DFT-PBEsol run on TaPt [P4/mmm] finished: Debye temperature from elastic constants = 340.9 K
LAK run on CsPN2 [No. 227] (remark: doubtful) finished: hole conductivity effective mass (directional harmonic mean) = 0.722 mₑ
DFT-PBEsol run on TaNiSi [No. 216], under 20 GPa pressure finished: minimum optical phonon frequency ω_min at the Γ point (imaginary modes negative) = 278.9 cm^-1, mean free path of electrons at 300 K = 1.908 nm
MACE-MPA-0 (machine-learned potential) run on La3YO [Pm-3m] finished: shear modulus (VRH average) = 31.25 GPa, polycrystalline Young's modulus (Hill) = 78.67 GPa, elastic stiffness coefficient c11 = 80.79 GPa, elastic stiffness coefficient c12 = 41.03 GPa, elastic stiffness coefficient c44 = 42.33 GPa, max. Γ phonon freq. (computed cell) = 262.7 cm^-1
PET-OMat-S (machine-learned potential) run on ordered Hf1.5Zr0.5Sn [No. 115], under biaxial strain of -1% in the (001) plane finished: mean atomic volume = 22.5 Å^3/atom
DFT-PBEsol run on Zn2Hg4Se3S3 [No. 1] finished: mean atomic volume = 24.7 Å^3/atom
LAK run on ZrSc2Pt3Pd3In3 [Imm2] finished: density of states within about 0.4 eV of the Fermi energy = 0.479 states/eV per atom
rev-vdW-DF2 run on Os2AlInO8 [No. 2] finished: net magnetization = 0.09 Bohr magnetons per atom
DFT-PBEsol run on Al5C3N [No. 186], uniaxial strain ε = +0.5% along [11-20] finished: minimum optical phonon frequency ω_min at the Γ point (imaginary modes negative) = 80.42 cm^-1, average electronic part of the relative permittivity = 7.278, direction-averaged n(0) = 2.698
r2SCAN+rVV10 run on GePb8C [No. 160] finished: mean atomic volume = 34.2 Å^3/atom
DFT-PBEsol run on AlFeO3 [No. 38] (remark: not the ground state) finished: net magnetization = 0.69 Bohr magnetons per atom; vs measured: AlFeO3 (orthorhombic, Pna21): saturation moment per atom = 0.08 μB (powder, approximate, spontaneous magnetization per Fe)
DFT-PBEsol run on AlB4N5 [No. 82], under biaxial strain of +3% in the (001) plane finished: mean atomic volume = 6.9 Å^3/atom
DFT-HSE06 run on InGa3N4 [Cm] (remark: doubtful: it includes the strain energy of another functional's geometry) finished: mixing energy relative to InN and GaN in the P63mc structure = 54.75 meV/atom
DFT-r2SCAN run on Ag2S [No. 63] finished: mean atomic volume = 20.4 Å^3/atom; vs measured: Ag2S (P21/c): volume = 18.90 Å³/atom (diffraction)
rev-vdW-DF2 run on ScZrRh2 [No. 225] finished: computed band gap = 0.00 eV
DFT-HSE06 run on Ta8MnMo [P-1], at 10 GPa finished: density of states within about 0.2 eV of the Fermi energy = 0.695 states/eV per atom
DFT (LDA) run on LuH2Cl [No. 166], lattice fixed to that of LuH2Br finished: computed minimum vertical band gap = 1.567 eV
PET-MAD-S 1.6 (machine-learned potential) run on Pb6S5Se [No. 12] finished: bulk modulus B = 55 GPa
DFT (LDA) run on HfPtRhIn [No. 216] finished: computed band gap = 0.00 eV
r2SCAN+D3(BJ)-ATM run on Na2Li2BaP2 [No. 166] finished: formation enthalpy = -0.84 eV/atom
DFT-HSE06 run on Na2TlNbO4 [No. 121], under biaxial strain of -3% in the (001) plane finished: computed minimum vertical band gap = 4.555 eV
DFT-PBEsol run on TiTa5 [No. 12] finished: mean atomic volume = 17.5 Å^3/atom
rVV10 run on SO2 [No. 19], sheared by +1.5% between the [001] and [010] axes (remark: without LO-TO splitting) finished: top zone-centre optical mode = 1237 cm^-1; vs measured: unstrained SO2 (Aea2): highest zone-centre phonon = 1322 cm⁻¹ (infrared absorption)
DFT-r2SCAN run on BaCuP [I41md] (remark: without LO-TO splitting) finished: top zone-centre optical mode = 287 cm^-1
optB86b-vdW run on B2NP [P-4m2], at 4 GPa (remark: without LO-TO splitting) finished: top zone-centre optical mode = 915 cm^-1
r2SCAN+D3(BJ)+SOC run on Y3AuCu2 [No. 123] finished: formation enthalpy = -0.47 eV/atom
MEAM (force field) run on L12 TiCo3, under biaxial strain of +1.2% in the (110) plane finished: minimum optical phonon frequency ω_min at the Γ point (imaginary modes negative) = 167.8 cm^-1
SevenNet-l3i5+D3(BJ) (machine-learned potential) run on SbPO2F6 [P-1] finished: shear modulus (VRH average) = 5.06 GPa, polycrystalline Young's modulus (Hill) = 13.26 GPa, Poisson's ratio (Voigt–Reuss–Hill average) = 0.311
DFT-PBEsol run on WGe2 [No. 139], uniaxial strain ε = +0.75% along [100] finished: density of states within about 0.2 eV of the Fermi energy = 0.283 states/eV per atom, ⟨vF⟩ = 4.553 10⁵ m/s, energy relative to the unstrained structure = 0.723 meV/atom, uniaxial stress (tension positive) = 2.113 GPa
LDA (VWN) run on HfMnAu4 [No. 12] finished: net magnetization = 0.70 Bohr magnetons per atom
DFT-r2SCAN run on delafossite CuAlO2 [No. 166], uniaxial strain ε = -1% along [0001] finished: a-axis lattice constant = 2.850 angstrom, unit-cell parameter c = 16.80 angstrom, crystal density = 5.165 g/cm³, mean nearest-neighbor separation = 1.862 angstrom, shortest Cu–neighbor distance in the first coordination shell = 1.850 angstrom, longest Cu–X distance (X = first-shell neighbor) = 1.850 angstrom; vs measured: unstrained CuAlO2 (rhombohedral, R-3m): a = 2.864, c = 16.95 Å, density = 5.104 g/cm³ (X-ray)
DFT-HSE06 run on BaSrSn2N4 [No. 82], uniaxial strain ε = +0.5% along [110] finished: computed band gap = 2.27 eV